First-principles data

When cubic CrMn2Co (Fm-3m) ((110) plane strained biaxially by +1.6%) is calculated with r²SCAN, the density of states within about 0.2 eV of the Fermi level is 1.102 states/eV per atom, the mean Fermi velocity is 1.876 10⁵ m/s, the spin polarisation near the Fermi level is 65.36 %, the largest spin moment on one atom is 3.410 μB, the orbital moment of the most magnetic element is 0.010 μB and the energy relative to the unstrained cell is 0.328 meV/atom. When orthorhombic silyl bromide (Cmc21) is calculated with PBEsol+D3(BJ), the mean electron effective mass is 0.51 m_e. When ZrSnTe10 (Amm2) (at 6 GPa) is calculated with LDA, the calculated band gap is 0.0 eV. We ran MS0 on monoclinic silicon dioxide (P21) (+3% shear deformation between [100] and [010]) and found that its calculated smallest direct gap is 6.239 eV. In experiments on unstrained SiO2 (P42/mnm), the optical gap is 8.75 eV (single crystal, 290 K, optical absorption threshold). When tetragonal Pt2Cu3Al5 (P4/mmm) (uniaxial strain ε = +1.2% along [110]) is calculated with r²SCAN, the density of states within about 0.2 eV of the Fermi level is 0.254 states/eV per atom, the energy relative to the unstrained cell is 0.541 meV/atom and the uniaxial stress, positive in tension is 1.281 GPa. When tetragonal TaV5Rh2 (P-4m2) ((001) plane strained biaxially by -1%) is calculated with PET-OMAD-S (machine-learned potential), the volume is 14 Å³/atom. When hexagonal Mo4AlGeC2 (P-6m2) is calculated with SCAN, the density of states within about 0.2 eV of the Fermi level is 0.524 states/eV per atom. When orthorhombic Ga2CrTeO8 (Cmmm) is calculated with r²SCAN, the lattice constant a is 6.284 Å, the lattice constant b is 6.525 Å, the lattice constant c is 5.989 Å, the density is 6.047 g/cm³, the mean distance to the nearest neighbour is 1.910 Å and the shortest distance from Ga to its first shell of neighbours is 1.945 Å. We ran HSE06+D3(BJ) on C48H20Cl4 (P-1) (at 2 GPa) (remark: doubtful: the cell isn't fully relaxed) and found that its calculated band gap is 2.5 eV. When trigonal SnBi4S7 (P-3m1) is calculated with r2SCAN+rVV10, the volume is 26 Å³/atom. We ran rev-vdW-DF2 on trigonal Hf2Zr2SSe7 (P3m1) (remark: doubtful) and found that its calculated band gap is 0.3 eV. When hexagonal RbTlSc2Se4 (P-6m2) is calculated with GGA-PBEsol, the elastic constant C13 is 28.71 GPa, the elastic constant C33 is 89.83 GPa, the elastic constant C44 is 28.06 GPa, the Poisson's ratio (Hill average) is 0.256, the longitudinal speed of sound in a polycrystal is 3.824 km/s and the transverse speed of sound in a polycrystal is 2.189 km/s. When elpasolite Cs2KAlF6 is calculated with HSE06, the calculated smallest direct gap is 9.228 eV. We ran GGA-PBEsol on tetragonal Rh3Zn2In (P4/mmm) and found that its elastic constant C33 is 273.9 GPa, its elastic constant C44 is 108.0 GPa, its Poisson's ratio (Hill average) is 0.309, its longitudinal speed of sound in a polycrystal is 5.287 km/s, its transverse speed of sound in a polycrystal is 2.779 km/s and its elastic Debye temperature is 382.6 K. When cubic VCd3 (Pm-3m) is calculated with LDA, the net magnetic moment is 0.4 μB/atom. We ran r²SCAN on rhombohedral Mo6Al7 (R-3m) (uniaxial strain ε = +2% along [0001]) and found that its lattice constant a is 5.005 Å, its lattice constant c is 26.94 Å, its density is 6.516 g/cm³, its mean distance to the nearest neighbour is 2.565 Å, its shortest distance from Mo to its first shell of neighbours is 2.530 Å and its longest distance from Mo to its first shell of neighbours is 3.155 Å. When rhombohedral MgCd3S2Se2 (R3m) is calculated with r²SCAN, the formation energy is -1.0 eV/atom. We ran GGA-PBEsol on trigonal V4Ga2GeC (P-3m1) and found that its density of states within about 0.2 eV of the Fermi level is 0.814 states/eV per atom. When monoclinic PtTa2Te6 (C2/m) (under 1 GPa pressure) is calculated with vdW-DF, the calculated band gap is 0.0 eV. We ran r²SCAN on monoclinic HfTaTi2O8 (C2/m) ((001) plane strained biaxially by +3%) and found that its longest distance from O to its first shell of neighbours is 2.099 Å and its strain normal to the (001) plane is -3.638 %. We ran r²SCAN on orthorhombic Pd2B (Pnnm) (uniaxial [010] strain of -2.4%, laterally clamped) and found that its mean distance to the nearest neighbour is 2.104 Å, its shortest distance from B to its first shell of neighbours is 2.104 Å and its longest distance from B to its first shell of neighbours is 2.108 Å. We ran OFR2 on orthorhombic SrCu2O3 (Pmmn) (under 20 GPa pressure) and found that its density of states within about 0.4 eV of the Fermi level is 0.287 states/eV per atom. When orthorhombic Sn3V3C4Ge2 (Pmm2) is calculated with SevenNet-0 (machine-learned potential), the formation energy is 0.4 eV/atom. When hexagonal Lu2TeS (P63/mmc) is calculated with SCAN+rVV10, the volume is 22 Å³/atom. We ran GGA-PBEsol on orthorhombic Na2CuSbS4 (Amm2) and found that its volume is 25 Å³/atom. When triclinic Co2Ni3Pt5Cu6 (P1) (P1 chemical order, 41% hetero-pairs) is calculated with BEEF-vdW (remark: doubtful: it includes the strain energy of another functional's geometry), the energy relative to the P1 order with 59% unlike pairs is 30.62 meV/atom. We ran r2SCAN+rVV10 on rhombohedral MgHg3Te4 (R3m) and found that its calculated band gap is 0.0 eV. We ran revTPSS on orthorhombic NbV2Si6 (C222) (at the lattice parameters of NbV2Ge6) and found that its calculated band gap is 0.0 eV. We ran PET-OMat-S (machine-learned potential) on rhombohedral RuCo3Cu (R3m) and found that its lowest optical phonon at the zone centre (negative if imaginary) is 76.25 cm⁻¹. When monoclinic C14H8S2 (P21/c) is calculated with PBEsol+D3 (remark: doubtful: it includes the strain energy of another functional's geometry), the formation energy is 0.0 eV/atom. When cubic LiSmS2 (Fd-3m) is calculated with HSE06, the net magnetic moment is 1.2 μB/atom. When cubic Li3VTe4 (P-43m) is calculated with GGA-PBEsol, the formation energy is -0.5 eV/atom.